DFT results

Within PBEsol+DMFT, La₂Fe₂MnRhSi₄ (No. 21) is found to have a highest long-lived on-site d-electron moment in the paramagnetic (PM) phase of 0.898 μ_B, a largest equal-time local magnetic moment of any d shell of 2.132 μ_B and a m*/m_band of 1.578.

Within PET-OMat-S (machine-learned potential), Fe3Si (Fm-3m) is found to have a V/N of 11 Å³ per atom. When it is measured, the volume is 11.24 Å³/atom (diffraction).

Within PET-MAD-S 1.6+D3(BJ) (machine-learned potential), FrInS2 (C2/c) is found to have a formation enthalpy of -1.2 eV/atom.

Within MS-B86bl, TaNiGa (P-62m) (remark: doubtful: it includes the strain energy of another functional's geometry) is found to have a formation enthalpy of -0.4 eV/atom.

HfTi₂C₃ (No. 156) was studied in MACE-MPA-0 (machine-learned potential) (remark: doubtful), where its bulk modulus B equals 227 GPa.

Within LDA, Sc₂SSe₂ (No. 71) (remark: doubtful: the gap is so narrow that the bands may be inverted) is found to have an orientationally averaged effective hole mass (harmonic average) of 0.284 m0.

Within SevenNet-0 (machine-learned potential), K2PdS2 (Cmc21) is found to have a V/N of 25 Å³ per atom.

Within PBEsol, KNaCu₂Se₂ (No. 164) is found to have a V/N of 22 Å³ per atom.

Within PBEsol, Mg₂Zn₃S₃Te₂ (No. 160) is found to have an electron effective mass of 0.18 m0.

Ca₂Si₃O₈ (No. 12) was studied in PBEsol, where its computed energy band gap equals 4.4 eV.

Within LDA, vacancy-ordered double perovskite Cs2HfBr6 (Fm-3m) (started as Fm-3m) is found to have a mean clamped-ion dielectric constant of 3.406, a directionally averaged long-wavelength refractive index of 1.846 and a linear birefringence (e-ray index minus o-ray index) of 0.000.

Within r2SCAN, Pt₃Rh (No. 221) is found to have a formation enthalpy of 0.0 eV/atom.